Simulation summary

When Sn2CoCu5 in Pmm2, no. 25 (at p = 5 GPa) is calculated with DFT (PBE), the lattice constant a is 4.275 Å, the lattice constant b is 5.323 Å, the lattice constant c is 4.803 Å, the density is 9.329 g/cm³, the mean distance to the nearest neighbour is 2.585 Å and the shortest distance from Cu to its first shell of neighbours is 2.558 Å. When Cd2SnSe2Te in P3m1, no. 156 (at p = 1.5 GPa) is calculated with DFT (PBEsol), the lattice constant a is 4.120 Å, the lattice constant c is 10.01 Å, the density is 7.103 g/cm³, the mean distance to the nearest neighbour is 2.864 Å, the shortest distance from Se to its first shell of neighbours is 2.815 Å and the longest distance from Se to its first shell of neighbours is 2.936 Å. Experimentally, unstrained AlN (2H, P63mc) has a density of 3.26 g/cm³. Experimentally, unstrained AlN (wurtzite, P63mc) has a = 3.111, c = 4.978 Å (298 K). When wurtzite AlN ([11-20] axis strained uniaxially by -3%) is calculated with DFT (PBE), the lattice constant a is 3.125 Å, the lattice constant c is 5.044 Å, the density is 3.255 g/cm³, the mean distance to the nearest neighbour is 1.885 Å, the shortest distance from N to its first shell of neighbours is 1.885 Å and the longest distance from N to its first shell of neighbours is 1.910 Å. We ran DFT (PBE) on CuAuHf4 in C2/m, no. 12 (-2% biaxial strain parallel to (001)) and found that its lattice constant a is 11.64 Å, its lattice constant b is 3.155 Å, its lattice constant c is 6.558 Å, its density is 13.96 g/cm³, its mean distance to the nearest neighbour is 2.869 Å and its shortest distance from Cu to its first shell of neighbours is 2.839 Å. When SnHfS2Se2 in Pm, no. 6 ([001] axis strained uniaxially by -1%) is calculated with PBE+D3(BJ), the lattice constant a is 6.003 Å, the lattice constant b is 3.675 Å, the lattice constant c is 6.476 Å, the density is 6.036 g/cm³, the mean distance to the nearest neighbour is 2.578 Å and the shortest distance from Hf to its first shell of neighbours is 2.499 Å. We ran DFT (r2SCAN) on In2Ga2AlP5 in R3m and found that its lattice constant a is 3.982 Å, its lattice constant c is 49.00 Å, its density is 4.078 g/cm³, its mean distance to the nearest neighbour is 2.408 Å, its shortest distance from Al to its first shell of neighbours is 2.366 Å and its longest distance from Al to its first shell of neighbours is 2.413 Å. We ran DFT (PBEsol) on NbV2TiO8 in Immm, no. 71 and found that its lattice constant a is 5.867 Å, its lattice constant b is 6.514 Å, its lattice constant c is 6.539 Å, its density is 4.926 g/cm³ and its mean distance to the nearest neighbour is 1.946 Å. In the lab, unstrained La2Sb (I4/mmm) shows a = 4.626, c = 18.06 Å (powder, 298 K, X-ray diffraction) and a density of 6.87 g/cm³ (298 K, X-ray density). We ran DFT (PBEsol) on La2Sb in I4/mmm, no. 139 (-0.8% biaxial strain parallel to (001)) and found that its lattice constant a is 4.536 Å, its lattice constant c is 18.10 Å, its density is 7.127 g/cm³, its mean distance to the nearest neighbour is 3.269 Å, its shortest distance from Sb to its first shell of neighbours is 3.299 Å and its longest distance from Sb to its first shell of neighbours is 3.364 Å. We ran DFT (PBE) on a sheet of Zr2HfSnTe8 and found that its lattice constant a is 7.009 Å, its lattice constant b is 8.101 Å, its mean distance to the nearest neighbour is 2.904 Å, its height between the outermost atoms is 3.576 Å, its shortest distance from Sn to its first shell of neighbours is 3.035 Å and its longest distance from Sn to its first shell of neighbours is 3.054 Å. When Pb2SnSeTe2 in Imm2 (+0.8% biaxial strain in the (010) plane) is calculated with DFT (r2SCAN), the lattice constant a is 4.527 Å, the lattice constant b is 6.363 Å, the lattice constant c is 13.72 Å, the density is 7.290 g/cm³, the mean distance to the nearest neighbour is 3.072 Å and the shortest distance from Sn to its first shell of neighbours is 3.084 Å. We ran PBE+U on Lu3Sb3V2O14 in C2, no. 5 and found that its lattice constant a is 12.30 Å, its lattice constant b is 7.332 Å, its lattice constant c is 7.189 Å and its β of the conventional cell is 123.2 °. We ran DFT (PBE) on TiTaO4 in I-4m2 and found that its lattice constant a is 3.928 Å, its lattice constant c is 9.894 Å, its density is 6.369 g/cm³, its mean distance to the nearest neighbour is 2.007 Å, its shortest distance from O to its first shell of neighbours is 2.000 Å and its longest distance from O to its first shell of neighbours is 2.097 Å. When Al3As2Sb in I-4m2, no. 119 is calculated with DFT (PBEsol), the lattice constant a is 4.135 Å, the lattice constant c is 17.48 Å, the density is 3.918 g/cm³ and the mean distance to the nearest neighbour is 2.508 Å. When a sheet of PbF4 is calculated with DFT (PBE), the lattice constant a is 4.370 Å, the mean distance to the nearest neighbour is 2.059 Å and the height between the outermost atoms is 3.949 Å. In experiments on V4SrCs2O12 (P4/mmm), a = 7.916, c = 5.58 Å (diffraction). We ran DFT (r2SCAN) on V4SrCs2O12 in P4/mmm, no. 123 and found that its lattice constant a is 7.929 Å, its lattice constant c is 5.629 Å, its density is 3.516 g/cm³ and its mean distance to the nearest neighbour is 1.896 Å. When a 2D sheet of MnSb2F12 is calculated with DFT (r2SCAN), the lattice constant a is 5.109 Å, the lattice constant b is 5.542 Å, the mean distance to the nearest neighbour is 1.910 Å, the height between the outermost atoms is 7.387 Å, the shortest distance from Mn to its first shell of neighbours is 2.110 Å and the longest distance from Mn to its first shell of neighbours is 2.115 Å.